{"compound": "CsBr2F", "space_group": "P4/mmm", "method": "r2SCAN meta-GGA", "mean atomic volume [Å3/atom]": 33.4}
{"compound": "Na2KP", "space_group": "Fm-3m", "method": "PET-OMat-S (machine-learned potential)", "mean atomic volume [Å3/atom]": 24.0}
{"compound": "cubic antiperovskite Na3TeH", "method": "r2SCANh", "mean atomic volume [Å3/atom]": 20.8}
{"compound": "V5Si", "space_group": "Cmmm", "method": "r2SCAN+D3(BJ)-ATM", "mean atomic volume [Å3/atom]": 12.9}
{"compound": "AgScBaS2Se", "space_group": "Cmcm", "method": "HSE06 hybrid DFT", "mean atomic volume [Å3/atom]": 24.0}
{"compound": "FeZr2Si2", "space_group": "P4/mbm", "method": "PET-OMat-S (machine-learned potential)", "mean atomic volume [Å3/atom]": 16.3}
{"compound": "AgCuIn2S4", "space_group": "I-42m", "method": "PET-OMat-S (machine-learned potential)", "mean atomic volume [Å3/atom]": 23.4}
{"compound": "H6SeSBr2", "space_group": "R3m", "method": "DFT-LDA", "remark": "doubtful: it relaxed to a cell whose proportions differ from the given one's by over 8%", "mean atomic volume [Å3/atom]": 14.3}
{"compound": "Ni2PtPd5Co4", "space_group": "P1", "method": "EAM (force field)", "mean atomic volume [Å3/atom]": 13.1}
{"compound": "Y2O2Cl5", "space_group": "Cmmm", "method": "MACE-MPA-0 (machine-learned potential)", "mean atomic volume [Å3/atom]": 26.7}
{"compound": "PdSe", "space_group": "P4_2/mmc", "method": "r2SCAN meta-GGA", "mean atomic volume [Å3/atom]": 21.9, "experiment": "PdSe (P42/mbc): volume = 19.50 Å³/atom (153 K, diffraction)"}
{"compound": "Sr6SiSn2", "space_group": "P-62m", "method": "PET-MAD-S 1.6 (machine-learned potential)", "mean atomic volume [Å3/atom]": 36.6}